DFT results

C10H6Te2 (P-1) by DD-r2SCANH → calculated energy gap 3.44 eV
L10 CoPt (No. 123), (001) biaxial strain, ε = +3% by PBEsol+SOC → calculated energy gap 0.00 eV; vs expt.: unstrained CoPt (phase not stated): band gap 0 eV (metallic, no gap)
C2F6O (No. 11) by GW (G₀W₀@HSE06) → calculated energy gap 10.35 eV
CaP2GeO6 (No. 148) by LDA (remark: doubtful: the cell's symmetry or starting geometry may have kept it from a lower structure) → calculated energy gap 0.00 eV
HgPb2Sn3Te5Se (No. 8) by HSE06 → calculated energy gap 0.00 eV
B3 BeSe, (111)-plane biaxial strain: -3%, cell clamped out of plane by WC → calculated energy gap 2.20 eV; vs expt.: unstrained BeSe (F-43m): band gap 4.2 eV
PbSnO3 (No. 127) by HSE06 → calculated energy gap 2.96 eV; vs expt.: PbSnO3 (Fd-3m): band gap 2.8 eV (powder, UV-vis diffuse reflectance)
SnPt2S3Se3 (No. 156) by r2SCAN+D3(BJ) → calculated energy gap 0.72 eV